DFT results

Compound & Space group & Case & Method & Calculated band gap E$_g$ [eV] & lab value \\
\hline
Al$_4$AsP$_3$O$_{16}$ & I-4, tetragonal & - & DFT (PBEsol) & 5.02 & - \\
Ta$_2$WS$_6$ & Cm, monoclinic & free-standing 2D crystal, 1 monolayer & DFT (PBEsol) & 0.00 & - \\
Ti2Mo2CN & Imm2 & (100) surface, 6.3 Å film & DFT (PBEsol) & 0.00 & - \\
ordered InGa$_{0.5}$Al$_{0.5}$Se$_{0.5}$S$_{2.5}$ & P1, triclinic & - & HSE06 hybrid DFT & 1.38 & - \\
fluorite-type Al2Cu & Fm-3m & (110) surface, 16.4 Å film & DFT (PBE) & 0.00 & bulk Al2Cu (Al2Cu type, I4/mcm): band gap = 0 eV (a metal, no gap) \\
(010)-oriented In$_3$PAsSb surface & Cm, monoclinic & thickness t = 6.6 Å & HSE06 hybrid DFT & 1.05 & - \\
(11-20)-oriented CaAl$_2$Si$_2$ surface & P-3m1, trigonal & thickness t = 4.1 Å & DFT (PBEsol) & 0.70 & bulk CaAl2Si2 (CaAl2Si2 type, P-3m1): band gap = 0 eV (a metal, no gap) \\
ordered Mg$_{0.25}$Zn$_{0.75}$O & Amm2, orthorhombic & - & HSE06@PBE & 3.11 & Mg0.25Zn0.75O (alloy, P63mc): band gap = 3.83 eV (film, optical absorption) \\